First-principles data

* Co6Fe3Al2In (Immm): DFT (PBEsol) density of states within about 0.4 eV of the Fermi energy 0.496 states/eV per atom, spin polarization P close to the Fermi level -10.87 %, maximum local spin moment 2.784 μB
* Ga5Y3O12 (Ia-3d): DFT (PBEsol) isotropic Poisson ratio (VRH) 0.286, longitudinal wave velocity of the polycrystalline aggregate 6.957 km/s, aggregate shear-wave velocity VS 3.806 km/s, elastic-constant Debye temperature TD 559.5 K; vs measured: Poisson's ratio = 0.28 (garnet, single crystal, average from measured elastic constants, Brillouin scattering), Debye temperature = 585 K (garnet, from elastic constants)
* C6H14Cl4CoAs2 (P21/c): B1WC maximum local spin moment 2.558 μB
* In2Ba3As2P2 (Cm): r²SCAN0 calculated energy band gap 1.62 eV
* GaCu3 (Pm-3m): r2SCAN meta-GGA bulk modulus B0 149 GPa
* ullmannite-type BiIrS, -3.6% [001] uniaxial strain: r2SCAN meta-GGA (remark: doubtful) reciprocal of the direction-averaged inverse hole effective mass 0.415 m0
* AgReO4 (I41cd): HSE06 hybrid DFT (remark: doubtful: it relaxed to a cell whose proportions differ from the given one's by over 8%) elastic-constant Debye temperature TD 130.4 K
* rock-salt InP (Fm-3m): PET-OMAD-S (machine-learned potential) volume per atom 20.4 Å³/atom; vs measured: InP (F-43m): volume = 25.41 Å³/atom (diffraction)